{"compound": "PbSi3CGe3", "space_group": "Pmm2", "method": "HSE06", "lowest zone-centre optic mode frequency (negative when imaginary) [cm-1]": 82.61}
{"compound": "Al1 Au1 Zr1", "space_group": "P63/mmc, hexagonal", "method": "HSEsol", "calculated band gap [eV]": 0.00}
{"compound": "Au1 F2", "space_group": "Cmce, orthorhombic", "system": "uniaxial strain ∥ [001]: +1%", "method": "r²SCAN+D3(BJ)", "lattice parameter a [angstrom]": 5.922, "cell parameter along the b axis [angstrom]": 5.869, "cell parameter along the c axis [angstrom]": 5.253, "calculated density [g/cm^3]": 8.548, "average nearest-neighbor distance [angstrom]": 2.088, "shortest F nearest-neighbour distance [angstrom]": 2.088}
{"compound": "La2 Pd2 Si1", "space_group": "Immm, orthorhombic", "method": "r²SCAN+SOC", "remark": "doubtful: the average over energy may be far from the value at the Fermi level itself, and can even change the other way", "near-Fermi-level density of states (DOS, window half-width ≈ 0.2 eV) [states/eV per atom]": 0.378}
{"compound": "Ir1 Lu1", "space_group": "P63/mmc, hexagonal", "system": "uniaxial strain ∥ [0001]: +2.4%", "method": "N12", "average volume per atom [Å³/atom]": 21.3, "observed": "unstrained Ir1 Lu1 (Pm-3m): volume 18.50 Å³/atom (diffraction)"}
{"compound": "Pd2CuAu", "space_group": "P4/mmm", "method": "PBEsol+SOC", "calculated band gap [eV]": 0.00}
{"compound": "Ba6 Ca3 Mg1 Sr2", "space_group": "Imm2, orthorhombic", "method": "r2SCAN", "lowest zone-centre optic mode frequency (negative when imaginary) [cm-1]": 22.76}
{"compound": "N4 Ti3", "space_group": "I-43d, cubic", "system": "lattice fixed to that of Zr3N4", "method": "GW (G₀W₀@r²SCAN)", "calculated direct band gap [eV]": 1.042}